DFT results

compound; symmetry; case; method; calculated band gap E_g [eV]; experiment
skutterudite CoAs₃; -; -; MS2; 0.3; band gap = 0.18 eV (skutterudite, polycrystal, hot-pressed, resistivity)
GeSe₂O₆; P2₁/c, monoclinic; -; GGA-PBE; 3.2; band gap = 5.27 eV (powder, optical diffuse reflectance)
HfNb₂GeO₈; Cm, monoclinic; -; GGA-PBE; 1.5; -
C15 CaNi₂; Fd-3m, cubic; (001) plane strained biaxially by +2.4%, remaining dimensions unchanged; LDA; 0.0; unstrained CaNi2 (Fd-3m): band gap = 0 eV (a metal, no gap)
Zr₃N₂O₃; Cmc2₁, orthorhombic; under biaxial strain of +2% in the (100) plane; HSE06@PBE; 4.3; -
Ba₄Hf₃ZrS₁₂; P-1, triclinic; -1% [001] uniaxial strain; HSE06@PBE; 2.2; -
CuSbSe₂; P3m1, trigonal; -; LDA; 0.0; CuSbSe2 (Pnma): band gap = 1.09 eV (approximate value)
MoCoSi; F-43m, cubic; under biaxial strain of -2% in the (001) plane; GGA-PBEsol; 0.0; -